Calculations on KW2SbO8 [P1, no. 1] with r2SCAN+rVV10 yield a V/N of 14.6 Å³ per atom. Calculations on MgP4Te [Pmn2_1, no. 31] with r2SCAN+rVV10 yield a V/N of 22.7 Å³ per atom. With r2SCAN+rVV10, we obtain for LiBaN [P2_13, no. 198] a V/N of 16.8 Å³ per atom. With rev-vdW-DF2, we obtain for Sn3I4Cl2 [Pnma, no. 62] a V/N of 34.5 Å³ per atom. Calculations on AlC2P [Pmc2_1, no. 26] with r2SCAN yield a V/N of 10.5 Å³ per atom. With r2SCAN, we obtain for ordered LuInTe1.5Se0.5 [R3m, no. 160] a V/N of 31.7 Å³ per atom. Measurements on ScPd2Sn (Fm-3m) find a volume of 17.19 Å³/atom (diffraction). With r2SCAN, we obtain for Heusler ScPd2Sn [Fm-3m, no. 225] a V/N of 17.5 Å³ per atom. With optB86b-vdW, we obtain for Rb4O [P2/c] a V/N of 51.8 Å³ per atom. Calculations on GeTe2O8 [Cc, no. 9] with r2SCAN+rVV10 yield a V/N of 12.8 Å³ per atom. Experiment gives KSiH3 (Pnma) a volume of 16.26 Å³/atom (diffraction). Calculations on beta-KSiH3 with r2SCAN yield a V/N of 16.0 Å³ per atom. Calculations on Cs2HgGe2 [C2/m] with r2SCAN+rVV10 yield a V/N of 41.3 Å³ per atom. With r2SCAN, we obtain for Ac3ThBi4 [C2/m, no. 12] a V/N of 39.0 Å³ per atom.